Simulation summary

Q: What does DFT (r2SCAN) give for Au₂Ca₃Si₄ (C2/m)?
A: The volume is 21.6 Å³/atom.

Q: What does r2SCAN+rVV10 give for PaCuRbS₃ (Cmcm)?
A: The volume is 24.9 Å³/atom.

Task: estimate the DFT (r2SCAN) result for AlZr₃O (Cmcm).
Answer: volume 17.2 Å³/atom

Task: estimate the DFT (r2SCAN) result for Ga₄RhGd₂Ge₂ (I4/mmm).
Answer: volume 19.5 Å³/atom

Q: What does DFT (r2SCAN) give for Y4GaPS2 (P2/m)?
A: The volume is 22.8 Å³/atom.

Q: What does DFT (r2SCAN) give for ZnRhSr₃ (Pmmn)?
A: The volume is 33.0 Å³/atom.

Q: What does r2SCAN+rVV10 give for C12H9Br2O4P (Pc)?
A: The volume is 11.6 Å³/atom.

Q: What does DFT (r2SCAN) give for Cr2MnFeAl2 (P4mm)?
A: The volume is 13.7 Å³/atom.

Q: What does DFT (r2SCAN) give for Y₃Ca₂S₆ (C2/m)?
A: The volume is 24.0 Å³/atom.

Task: estimate the r2SCAN+rVV10 result for C₁₀H₁₈Cl₃N₂O₅Tb (P1̄).
Answer: volume 10.4 Å³/atom

Task: estimate the DFT (r2SCAN) result for Al₂Rh₂Mn₂TaTi (P4̄m2).
Answer: volume 13.7 Å³/atom

Q: What does DFT (r2SCAN) give for RbInPO₅H (P4₃2₁2)?
A: The volume is 13.9 Å³/atom.
Measurements on it find a volume of 13.72 Å³/atom (diffraction).

Q: What does DFT (r2SCAN) give for NdPrLa₂O₄Se₃ (Amm2)?
A: The volume is 20.8 Å³/atom.

Q: What does DFT (r2SCAN) give for Ba2Mn2NpN6 (R-3m)?
A: The volume is 15.8 Å³/atom.

Q: What does DFT (r2SCAN) give for Al₂Pt₂PdLa (P3̄m1)?
A: The volume is 18.8 Å³/atom.

Task: estimate the DFT (r2SCAN) result for SnNaF₅ (C2/c).
Answer: volume 15.6 Å³/atom

Q: What does r2SCAN+U give for FeCu₂Ba₂O₆ (R3̄m)?
A: The volume is 14.1 Å³/atom.

Q: What does DFT (r2SCAN) give for La6Rh3Te (P21/m)?
A: The volume is 30.7 Å³/atom.

Task: estimate the DFT (r2SCAN) result for ZrTa5Nb4 (P4/mmm).
Answer: volume 18.5 Å³/atom

Task: estimate the DFT (r2SCAN) result for Pt₄Ba₂GeSb₃ (P4̄m2).
Answer: volume 23.5 Å³/atom

Task: estimate the r2SCAN+U+rVV10 result for Na2WCl6 (P21/c).
Answer: volume 23.5 Å³/atom

Q: What does DFT (r2SCAN) give for TlMg₂Li (Fm3̄m)?
A: The volume is 20.6 Å³/atom.
As measured, it has a volume of 19.97 Å³/atom (diffraction).

Q: What does r2SCAN+rVV10 give for Am₂AgCl₈ (C2/m)?
A: The volume is 23.6 Å³/atom.

Task: estimate the DFT (r2SCAN) result for Zn₄LaSr (Imm2).
Answer: volume 22.9 Å³/atom